Calculated properties

Measurements on Mn3GaC (Pm-3m) find a volume of 11.83 Å³/atom (diffraction). At the DFT-r2SCAN level, Mn3GaC [Pm-3m] shows a volume of 13 Å³ per atom.
According to DFT-r2SCAN, a RaAlSi5O2N7(101) slab [P1] has a surface energy of 2.1 J/m².
According to r2SCANh, Zn3MoN4 [Pmn2_1] has a calculated band gap of 3.2 eV.
According to DFT-r2SCAN, a RbSrCl3(01-12) slab [R-3] has a surface energy of 0.2 J/m².
At the r2SCAN+U level, Bi4MnFe3O12 [P1] shows a largest atomic moment of 3.89 μB, a magnetisation of 0.05 T and a lead of parallel spins over the best other order of -138 meV per magnetic atom.
According to DFT-r2SCAN, NiGeO3 [R-3] has a largest atomic moment of 1.65 μB, a magnetisation of 0.00 T and a lead of parallel spins over the best other order of -4 meV per magnetic atom.
At the DFT-r2SCAN level, a MnGaAl(001) slab [P4/nmm] shows a work function of 4.3 eV.
According to DFT-r2SCAN, Zr2Ni17 [P6_3/mmc] has a shear modulus of 85 GPa and a Young's modulus of 225 GPa.
According to DFT-r2SCAN, Sc3TiO6 [Ia-3] has a shear modulus of 80.4 GPa and a Young's modulus of 211 GPa.
As measured, Al2SiO5 (Pnnm) has a volume of 10.69 Å³/atom (diffraction). According to DFT-r2SCAN, Al2SiO5 [Pnnm] has a volume of 11 Å³ per atom.
According to DFT-r2SCAN, Th2Al2C3 [Pnnm] has a net magnetic moment of 0.0 μB per atom.
At the DFT-r2SCAN level, Ti3ON [C2/m] shows a net magnetic moment of 0.0 μB per atom.
According to DFT-r2SCAN, a CoSbS(100) slab [Pbca] (spin polarisation off) has a surface energy of 1.1 J/m².
According to DFT-r2SCAN, a Ti6PtGa(321) slab [Pm-3] has a surface energy of 2.1 J/m².
According to DFT-r2SCAN, Fe3GaSn2 [P6/mmm] has a shear modulus of 63 GPa and a Young's modulus of 157 GPa.
At the r2SCAN+U level, BaMnGaF7 [C2/c] shows a bulk modulus of 71 GPa.
According to DFT-HSE06, Cd2TiO4 [P4_322] has a calculated band gap of 3.4 eV.
According to diffusion Monte Carlo on cohesion (with LDA's fixed nodes), Ba3Sr4O7 [Immm] has a cohesive energy by diffusion Monte Carlo of 5.17 eV per atom.
When KGdS2 (R-3m) is measured, the band gap is 3.76 eV (doped, band edge in photoluminescence excitation). At the DFT-r2SCAN level, KGdS2 [R-3m] shows a calculated least direct gap of 2.77 eV.
At the r2SCAN+rVV10 level, a ScAsTe(101) slab [Pnma] shows an ionization potential of 4.4 eV.
According to DFT-r2SCAN, Ta3AlC [Cmcm] has a shear modulus of 110 GPa and a Young's modulus of 284 GPa.
At the r2SCAN+rVV10 level, the (11-2) surface of C20H4B2F10 [P-1] shows a surface energy of 0.1 J/m².
At the OFR2 level, MnFe2Co3 [P4/mmm] shows a volume of 11 Å³ per atom.
According to DFT-r2SCAN, Ti2Mn4Al3 [P-3m1] has a largest atomic moment of 3.13 μB, a magnetisation of 0.00 T and a size of the spin polarisation at Fermi level of 0.00 %.